Mn2P (P-62m): theory against experiment

### Band gap
| source | value | notes |
|---|---|---|
| PW91 | 0.00 eV | calculated |
| GGA-PBEsol | 0.00 eV | calculated |
| GGA-PBE | 0.00 eV | calculated |
| LAK | 0.00 eV | calculated |
| r2SCAN meta-GGA | 0.00 eV | calculated |
| WC | 0.00 eV | calculated |
| optB86b-vdW | 0.00 eV | calculated |
| AM05 | 0.00 eV | calculated |
| RPBE | 0.00 eV | calculated |
| expt. | 0 eV | a metal, no gap |

### Lattice constant a
| source | value | notes |
|---|---|---|
| GGA-PBE | 6.073 Å | calculated |
| GGA-PBEsol | 5.998 Å | calculated |
| expt. | 6.081 Å | Guinier X-ray powder diffraction |

### Volume
| source | value | notes |
|---|---|---|
| PET-OMat-S (machine-learned potential) | 11.57 Å³/atom | calculated |
| GGA-PBEsol | 11.12 Å³/atom | calculated |
| GGA-PBE | 11.56 Å³/atom | calculated |
| RPBE | 12.03 Å³/atom | calculated |
| SevenNet-l3i5 (machine-learned potential) | 11.62 Å³/atom | calculated |
| SevenNet-0 (machine-learned potential) | 11.62 Å³/atom | calculated |
| PW91 | 11.77 Å³/atom | calculated |
| expt. | 12.26 Å³/atom | diffraction |

### Lattice constant c
| source | value | notes |
|---|---|---|
| GGA-PBE | 3.258 Å | calculated |
| GGA-PBEsol | 3.215 Å | calculated |
| expt. | 3.44 Å | C22 |
| expt. | 3.454 Å | Fe2P type |
| expt. | 3.46 Å | C22 type |
| expt. | 3.457 Å | hexagonal |

### Density
| source | value | notes |
|---|---|---|
| GGA-PBEsol | 7.003 g/cm³ | calculated |
| GGA-PBE | 6.743 g/cm³ | calculated |
| expt. | 6.32 g/cm³ | Fe2P type |